Calculated properties

Compound	Symmetry	Case	Method	Remark	Result	measured
ordered Si$_{0.5}$Ge$_{0.5}$	P$\bar{3}$m1	under uniaxial strain of +2.4% in the [0001] direction	r²SCAN	-	mean transverse strain -0.283 %	-
ScAuO$_2$	P6$_3$/mmc	-	PET-MAD-S 1.6 (machine-learned potential)	-	mean lattice thermal conductivity at 300 K 18.40 W/(m K); lattice thermal conductivity across the c axis at 300 K 15.47 W/(m K); lattice thermal conductivity along the c axis at 300 K 24.27 W/(m K); mean lattice thermal conductivity at 300 K with a single isotope of each element 18.41 W/(m K)	-
VZr$_2$CN$_2$	P3m1	lattice parameters set to HfZr$_2$CN$_2$ values	GGA-PBEsol	-	resistivity times mean free path, ρλ (along c) 18.94 10⁻¹⁶ Ω m²	-
ordered AlP$_{0.5}$Sb$_{0.5}$	P3m1	under 2 GPa pressure	GGA-PBEsol	doubtful	mean lattice thermal conductivity at 300 K 20.12 W/(m K); lattice thermal conductivity across the c axis at 300 K 23.42 W/(m K); lattice thermal conductivity along the c axis at 300 K 13.51 W/(m K); mean lattice thermal conductivity at 300 K with a single isotope of each element 20.27 W/(m K)	-
cubic CsGeBr$_3$	-	lattice parameters set to CsCdBr$_3$ values	GGA-PBE	-	hole mass (harmonic mean over directions) 0.081 m_e	-
NiCuSn	I4mm	lattice parameters set to NiCuAl values	revPBE	-	density of states within about 0.2 eV of the Fermi level 0.323 states/eV per atom; mean Fermi velocity 7.221 10⁵ m/s	-
TiTaW$_2$	P4/mmm	-	PET-OMAD-S (machine-learned potential)	-	energy of formation 0.0 eV per atom	-
delta′-NbN	P63/mmc	+2% biaxial strain in the (0001) plane	SevenNet-0 (machine-learned potential)	without LO-TO splitting	top optical phonon 450 cm⁻¹	-
2H-SnS2	P-3m1	-0.75% uniaxial strain along [1-100]	PBEsol+D3	-	energy relative to the unstrained cell 0.429 meV/atom; uniaxial stress, positive in tension -0.851 GPa	-
half-Heusler LiMgAs	-	under 5 GPa pressure	LDA	-	hole mass (harmonic mean over directions) 0.293 m_e	-
Cr3Si-type Nb$_3$Sb	-	-	r²SCAN	doubtful	resistivity at 300 K 73 μΩ cm	resistivity 72 μΩ cm (single crystal, 300 K, four-probe ac)
Ag	-	under 15 GPa pressure	GGA-PBEsol	-	lattice constant a 3.927 Å; density 11.83 g/cm³; mean distance to the nearest neighbour 2.777 Å; shortest distance from Ag to its first shell of neighbours 2.777 Å; longest distance from Ag to its first shell of neighbours 2.777 Å; change in volume -9.122 %	Ag (Fm-3m) at ambient pressure: density 10.4 g/cm³ (isotropic); Ag (fcc, Fm-3m) at ambient pressure: a = 4.086 Å (298 K)
CsZnCl$_3$	Pm$\bar{3}$m	-	WC	-	mean electron mass 0.20 electron masses	-
rocksalt HfB	Fm$\bar{3}$m	-	GGA-PBEsol	-	volume 14 Å³ per atom	-
cubic AlP	-	under uniaxial strain of +2.4% in the [001] direction	GGA-PBEsol	-	density 2.337 g/cm³; mean distance to the nearest neighbour 2.374 Å; shortest distance from Al to its first shell of neighbours 2.374 Å; longest distance from Al to its first shell of neighbours 2.374 Å; mean transverse strain -0.789 %	unstrained AlP (cubic, F-43m): density 2.4 g/cm³ (300 K)
LuTiH$_4$	P4/mmm	-	PET-OMAD-S (machine-learned potential)	-	shear modulus (Hill average) 57.94 GPa; Young's modulus (Hill average) 146.6 GPa; highest zone-centre vibration of the computed cell 1356 cm⁻¹; energy of mixing from LuH2 and TiH2 in the Fm-3m structure 63.10 meV/atom; Poisson's ratio (Hill average) 0.265; longitudinal speed of sound in a polycrystal 4.921 km/s	-